C10H12Br2CuN4O2 (P-1): calculated and measured properties

Volume: calculated: rVV10 10.63 Å³/atom; r²SCAN+D3(BJ) 10.54 Å³/atom; r²SCAN+D3(BJ)-ATM 10.68 Å³/atom; HSE06+D3(BJ) 10.75 Å³/atom; PET-OMat-S+D3(BJ) (machine-learned potential) 10.52 Å³/atom; r²SCAN+rVV10 10.39 Å³/atom | expt.: 10.84 Å³/atom (123 K, diffraction)